First-principles data

Formula; Symmetry; Case; experiment; Method; V/N [Å3/atom]
Ho8CoGa3; P6_3mc; -; -; PBE; 24.7
gamma-pentaniobium trisilicide; -; -; Nb5Si3 (I4/mcm): volume = 16.03 Å³/atom (diffraction); r²SCAN; 16.2
Ta2W4CN5; P3m1; -; -; PBE; 10.5
TaSeTe; P3m1; -; -; PBE+D3(BJ); 23.2
SnHfN2; Ima2; -; -; PBEsol; 16.6
Sn3GeO8; C2/m; ε_biax = +4.5% in the (010) plane; -; PBEsol; 12.2
BaFe2TiO6; R3; uniaxially strained by +2% along [0001]; -; r²SCAN; 11.9
kesterite Ag2ZnSiSe4; -; -; -; LDA; 22.8
Zn5HgTe6; P3m1; -; -; LDA; 27.7
RuPdNi2Ge4; Pm; -1.5% biaxial strain in the (001) plane; -; r²SCAN; 14.2
HgIn; R-3m; -; volume = 24.25 Å³/atom (diffraction); PBE; 27.3
GaAlS3; C2/m; -; -; PET-MAD-S 1.6 (machine-learned potential); 19.0
VRuSi; F-43m; -; -; PBEsol; 15.1
TaV2NbSi4; Pmmm; under 12 GPa; -; PET-OMat-S (machine-learned potential); 13.6
GeVCO5; P3_1; -; -; PBE+U; 10.5
Sb2S3; R-3m; -2.4% biaxial strain in the (0001) plane; unstrained Sb2S3 (Pnma): volume = 24.25 Å³/atom (173 K, diffraction); PET-OMat-S+D3(BJ) (machine-learned potential); 23.3
PbSnBi2; R3m; under 4 GPa; -; PET-OMat-S (machine-learned potential); 30.8
Sr2ZrHfO6; Amm2; under 2 GPa; -; PET-MAD-S 1.6 (machine-learned potential); 14.0
BaSe3; P-421m; -3% uniaxial strain along [100]; unstrained BaSe3 (P-421m): volume = 28.15 Å³/atom (diffraction); LDA; 25.9
GeSi4; R3m; ε_biax = +2% in the (10-10) plane; -; PBEsol; 21.1
TiPtSi; F-43m; -; -; PBE+SOC; 17.1
NbSiC2; Pm; -; -; PET-OMAD-S (machine-learned potential); 11.9
Nb2VN3; C2/m; ε_biax = +2% in the (001) plane; -; PBEsol; 10.0
Al4Ga4P5As3; Cm; -; -; PET-OMat-S (machine-learned potential); 21.9
B2 NiTi; -; -; NiTi (P21/m): volume = 13.68 Å³/atom (diffraction); PBE; 13.7
SnGe2Te3; P-3m1; ε_biax = -2% in the (0001) plane; -; PBEsol; 26.7
Pd2Au; Cmcm; at 4 GPa; -; optB88-vdW; 15.9
Pb2RuSnO6; C2/m; -; -; PBEsol; 12.9
Fe5Co4Ni; P4/mmm; ε_biax = +1% in the (001) plane; -; EAM (force field); 11.4
ZrOs2; P63/mmc; -; volume = 16.57 Å³/atom (diffraction); r²SCAN; 16.7
LaY5O9; Cm; ε_biax = +1.6% in the (001) plane; -; PBE; 14.8
Co2Ni2GeSi3; Pm; -; -; PBE; 12.4